Calculated properties

When MoIr (Pmma) is measured, the volume is 14.64 Å³/atom (diffraction). We ran vdW-DF on B19 MoIr (space group Pmma) and found that its volume is 15.4 Å³ per atom.